DFT results

Crystal & Space group & Case & Method & Remark & Result & measured \\
\hline
IrCu8 & I4/mmm, tetragonal & - & PBEsol & - & density of states within about 0.2 eV of the Fermi level 0.470 states/eV per atom; shear modulus (Hill average) 60.94 GPa; Young's modulus (Hill average) 164.9 GPa; elastic constant C11 301.9 GPa; elastic constant C12 98.07 GPa; elastic constant C13 164.8 GPa & - \\
defect chalcopyrite zinc indium selenide & - & - & PBEsol & without LO-TO splitting & highest zone-center phonon frequency 216 cm⁻¹ & - \\
MgCdHg2Se4 & I-42m, tetragonal & - & PBE0 & without LO-TO splitting & highest zone-center phonon frequency 271 cm⁻¹ & - \\
Hf2Sn3S10 & P-3m1, trigonal & shear strain of +5.4% between the [11-20] and [0001] directions & HSE06+D3(BJ) & - & calculated smallest direct gap 2.455 eV & - \\
LaAuOS & Cmme, orthorhombic & - & PBEsol & - & bulk modulus 86 GPa & - \\
VWP2 & Pmc21, orthorhombic & - & N12 & - & density of states within about 0.2 eV of the Fermi level 0.564 states/eV per atom & - \\
barium aluminum oxide & Ama2, orthorhombic & biaxially strained by +2% in the (001) plane & r2SCAN & - & calculated smallest direct gap 4.498 eV & BaAl2O4 (P63): optical gap = 6.5 eV (roughly, at 10 K, by ultraviolet excitation spectroscopy, on a powder) \\
V3SnN & Pm-3m, cubic & - & PET-MAD-S 1.6 (machine-learned potential) & - & shear modulus (Hill average) 59.59 GPa; Young's modulus (Hill average) 162.5 GPa; elastic constant C11 273.7 GPa; elastic constant C12 161.0 GPa; elastic constant C44 61.85 GPa; Poisson's ratio (Hill average) 0.364 & - \\
Li2PtSb & F-43m, cubic & - & PET-OMAD-S (machine-learned potential) & - & shear modulus (Hill average) 27.53 GPa; Young's modulus (Hill average) 74.50 GPa; elastic constant C11 93.81 GPa; elastic constant C12 79.82 GPa; elastic constant C44 62.17 GPa; Poisson's ratio (Hill average) 0.353 & - \\
Co2MnNiB2 & Fmm2 & +0.75% shear strain between [001] and [100] & PBEsol & - & density of states within about 0.2 eV of the Fermi level 0.998 states/eV per atom; spin polarisation near the Fermi level -40.28 %; largest spin moment on one atom 2.304 μB; energy relative to the unstrained cell 0.179 meV/atom; shear stress 0.894 GPa & - \\
CdSnCl6 & R-3, rhombohedral & - & r2SCAN & - & volume 25.1 Å³ per atom & - \\
Ni2Ag3 & R-3m & - & r2SCAN & - & density of states within about 0.2 eV of the Fermi level 0.773 states/eV per atom; spin polarisation near the Fermi level -62.95 % & - \\
CsCo2P2 & I4/mmm & - & HSE06 & - & calculated band gap 0.00 eV & - \\
RuCuZnSn & F-43m, cubic & - & HSE06 & - & formation energy -0.02 eV per atom & - \\
MgCd4Se3S2 & C2 & - & PBEsol+D3(BJ) & - & volume 26.0 Å³ per atom & - \\
BaSrCa2O8 & C2/m, monoclinic & - & r2SCAN & - & volume 14.2 Å³ per atom & - \\